Calculated properties

Crystal & Symmetry & Method & Formation energy from the elements [eV/atom] & expt. \\
\hline
V$_3$BaO$_8$ & Cm & r²SCAN & -2.6 & - \\
ZnLi$_2$SiTe$_4$ & I$\bar{4}$2m & r2SCAN+rVV10 & -0.6 & - \\
Sr$_3$Cs$_2$I$_8$ & C2/m & r2SCAN+rVV10 & -1.9 & - \\
Ho$_{2}$NiSi & No. 38 & r²SCAN & -0.7 & - \\
Mn$_{13}$Cu$_{11}$O$_{32}$ & C2/m & r²SCAN & -1.6 & - \\
Cd2Zn & Fm-3m & r²SCAN & 0.1 & - \\
Ni$_3$Mo$_2$Ge & P6$_3$/mmc & PBEsol & -0.2 & - \\
AsTe$_2$ & C2/m & vdW-DF-cx & 0.0 & - \\
lithium magnesium germanate & Pc & r²SCAN & -2.4 & - \\
ordered GeSe$_{0.75}$S$_{0.25}$ & P$\bar{1}$ & r2SCAN+rVV10 & -0.2 & - \\
CoHfSi & Pnma & r²SCAN & -0.8 & - \\
P$_4$O$_6$S$_4$ & I$\bar{4}$c2 & r2SCAN+D4 & -1.3 & - \\
arsenic triselenide & R$\bar{3}$m & vdW-DF-cx & -0.1 & As2Se3 (P21/c): formation enthalpy = -85.9 kJ/mol (at 298 K, by fluorine combustion calorimetry) \\
Ni$_4$Sc$_3$Ge$_4$ & Immm & r²SCAN & -0.8 & - \\
Al$_3$Co$_4$Ta & I4/mmm & r²SCAN & -0.5 & - \\
AlNaP & C2/m & r²SCAN & -0.6 & - \\